Computed values

crystal  symmetry  case  theory  remark  result  lab value
monoclinic Mn3FePb2F12  #5  -  PBE0  -  theoretical band gap 4.0 eV  -
monoclinic AsS2  #12  -  rev-vdW-DF2  -  theoretical smallest direct gap 0.992 eV  -
Yb2H3Br  P-3m1  -  DFT (PBEsol)  -  density 8.838 g/cm³; mean distance to the nearest neighbour 2.358 Å; lattice constant a 3.776 Å; lattice constant c 6.527 Å; mean distance from the Yb site to its 4 nearest neighbours 2.197 Å  -
monoclinic LuI3O9  #14  -  DFT (r2SCAN)  -  volume 15 Å³ per atom  -
trigonal PbCa2CuSi2O8  #164  in the BaCa2CuSi2O8 lattice  DFT (r2SCAN)  -  reflectance at 589 nm 10.95 %; refractive index at 589 nm 1.969; extinction coefficient at 589 nm 0.174; refractive index at 193 nm 2.485; extinction coefficient at 193 nm 0.804  -
tetragonal MgHfZrAg  #99  -  DFT (r2SCAN)  -  volume 21 Å³ per atom  -
tetragonal Ti2CrIr2NiAl2  #115  -  PET-OMat-S (machine-learned potential)  -  shear modulus (Hill average) 76.84 GPa; Young's modulus (Hill average) 203.6 GPa; elastic constant C11 321.5 GPa; elastic constant C12 91.98 GPa; elastic constant C13 165.5 GPa; elastic constant C33 254.8 GPa  -
trigonal CdBe7S5Se3  #156  -  SevenNet-0 (machine-learned potential)  -  energy of formation -0.9 eV per atom  -
Ti3IrCo2  P-3m1  -  DFT (PBEsol)  -  lattice constant a 4.237 Å; lattice constant c 10.37 Å; density 9.345 g/cm³; mean distance to the nearest neighbour 2.545 Å  -
tetragonal CSe2  #136  under an applied pressure of 1 GPa  r2SCAN+D3(BJ)  -  enthalpy relative to the R-3c structure 15.03 meV/atom  -
tetragonal WO3  #130  +0.75% uniaxial deformation along [001]  TPSSh  -  onset of strong absorption (10 per μm) 2.663 eV; refractive index at 589 nm 2.836; refractive index at 193 nm 1.440; extinction coefficient at 193 nm 1.722  unstrained WO3 (P21/c): refractive index = 2.5 (single crystal, 298 K, mean of principal indices, modified Chaulnes method)
rhombohedral MgHg2Be2Te5  #160  under an applied pressure of 3 GPa  DFT (r2SCAN)  -  change in volume -5.791 %  -
trigonal PdAuSb2  #164  under an applied pressure of 4 GPa  mBEEF  -  volume 21 Å³ per atom  -
kesterite Cu2ZnSnSe4  -  -  BLYP+D3  -  volume 24 Å³ per atom  Cu2ZnSnSe4 (I-42m): volume = 22.93 Å³/atom (diffraction)
rhombohedral Rh2CoPtAl4  #166  -1% (0001) biaxial strain  DFT (r2SCAN)  doubtful  volume 13 Å³ per atom  -
tetragonal CrRhPd6  #123  -  DFT (r2SCAN)  doubtful  lattice constant a 5.467 Å; lattice constant c 3.935 Å; density 11.20 g/cm³; mean distance to the nearest neighbour 2.730 Å; shortest distance from Pd to its first shell of neighbours 2.727 Å; longest distance from Pd to its first shell of neighbours 2.762 Å  -
fct CoPt  -  all spins aligned parallel  DFT-LDA  -  density of states within about 0.4 eV of the Fermi level 1.302 states/eV per atom; spin polarisation near the Fermi level -38.24 %; largest spin moment on one atom 1.693 μB  CoPt (P4/mmm): ordered moment = 1.7 μB (for Co, on a powder)
orthorhombic Ag3Sn  -  +1% (100) biaxial strain  DFT (r2SCAN)  -  theoretical band gap 0.0 eV  unstrained Ag3Sn (Pmmn): band gap = 0 eV (a metal, no gap)
tetragonal LuNiGa5  #123  biaxially strained by +4.5% in the (001) plane, cell otherwise fixed  DFT (r2SCAN)  -  theoretical band gap 0.0 eV  -
orthorhombic Mn5Al6  #71  -  DFT (PBEsol)  -  density of states within about 0.4 eV of the Fermi level 0.737 states/eV per atom; spin polarisation near the Fermi level -42.44 %; shear modulus (Hill average) 52.50 GPa; Young's modulus (Hill average) 138.4 GPa; largest spin moment on one atom 2.308 μB; Poisson's ratio (Hill average) 0.318  -
triclinic C6H16Al2Cl4N2  #2  under an applied pressure of 1 GPa  PET-OMAD-S+D3(BJ) (machine-learned potential)  -  lowest optical phonon at the zone centre (negative if imaginary) 61.67 cm⁻¹  -
tetragonal AgCo3Al4  #123  -  PET-OMat-S (machine-learned potential)  -  shear modulus (Hill average) 72.50 GPa; Young's modulus (Hill average) 185.1 GPa; elastic constant C11 237.4 GPa; elastic constant C12 93.36 GPa; elastic constant C13 104.8 GPa; elastic constant C33 172.7 GPa  -
cubic Au3SbO4  #218  -  DFT (PBEsol)  -  density of states within about 0.4 eV of the Fermi level 0.572 states/eV per atom  -
trigonal VPt2SSe5  #156  in the TaPt2SSe5 lattice  rVV10+SOC  -  net moment 0.1 μB per atom  -
B20 PtAl  P213  -0.8% uniaxial strain along [001]  SCAN  -  theoretical band gap 0.0 eV  unstrained PtAl (P213): band gap = 0 eV (a metal, no gap)
ordered Hf0.75Ti0.25S2  -  2D sheet  DFT (PBEsol)  -  ionization potential 6.1 eV  -
monoclinic NiAgCu2  #10  -1% (100) biaxial strain  DFT (PBEsol)  -  volume 12 Å³ per atom  -
layered perovskite Sr2VO4  -  +1.5% (001) biaxial strain  LAK  -  net moment 0.1 μB per atom  -
TlCu3Se2  C2/m  -1.5% biaxial strain in the (001) plane  r2SCAN50  doubtful  theoretical smallest direct gap 3.520 eV  -
Cd3ZnSeTe3  P3m1  -  hybrid DFT (HSE06)  -  onset of strong absorption (10 per μm) 2.878 eV; reflectance at 589 nm 23.31 %; refractive index at 589 nm 2.856; extinction coefficient at 589 nm 0.167; refractive index at 193 nm 1.868; extinction coefficient at 193 nm 2.360  -
tetragonal ordered Al0.5Ga0.5Te  #129  -0.5% (001) biaxial strain  DFT (r2SCAN)  -  strain normal to the (001) plane 0.238 %  -
rhombohedral ordered Ba0.5Sr0.5ZrO3  #160  under an applied pressure of 10 GPa  hybrid DFT (HSE06)  doubtful: the cell's symmetry or starting geometry may have kept it from a lower structure  theoretical band gap 4.9 eV  -